First-principles data

- pyrite-type NiSe2 (Pa-3): B3LYP formation energy -0.41 eV atom⁻¹ [experimental value: formation enthalpy = -108.9 kJ/mol, or -0.3762 eV/atom (298 K, quoted from Gmelin's Handbook of Inorganic Chemistry)]
- LaV2Al20 (Fd-3m): RPBE formation energy -0.21 eV atom⁻¹
- SrBi2O6 (P-31m): HSE06, corrected for spin-orbit coupling formation energy -1.21 eV atom⁻¹
- Cs4Ge(P2Se6)2 (Pca21): PBEsol (remark: it relaxed far from the starting structure) formation energy -0.56 eV atom⁻¹
- K3Cu3Th2S7 (Cmcm): vdW-DF-cx formation energy -1.38 eV atom⁻¹
- NdAlO3 perovskite (R-3c): RPBE formation energy -3.01 eV atom⁻¹ [experimental value: formation enthalpy = -1794.1 kJ/mol (perovskite, 298 K)]
- hauerite (MnS2): LDA formation energy -0.63 eV atom⁻¹ [experimental value: formation enthalpy = -53.5 kcal/mol (298 K)]
- C40 VSi2: AM05 formation energy -0.65 eV atom⁻¹ [experimental value: formation enthalpy = -30 kcal/mol, or -0.434 eV/atom (298 K)]
- K2AgVS4 (Fddd): B3LYP formation energy -1.16 eV atom⁻¹
- gamma-InSe (R3m): PBE formation energy -0.52 eV atom⁻¹ [experimental value: formation enthalpy = -118 kJ/mol, or -0.611 eV per atom (at 298 K)]
- antifluorite Mg2Pb: PBE+D3 formation energy -0.04 eV atom⁻¹ [experimental value: formation enthalpy = -52.72 kJ/mol (antifluorite, 300 K)]
- NdVO4 (I41/amd): r²SCAN formation energy -3.25 eV atom⁻¹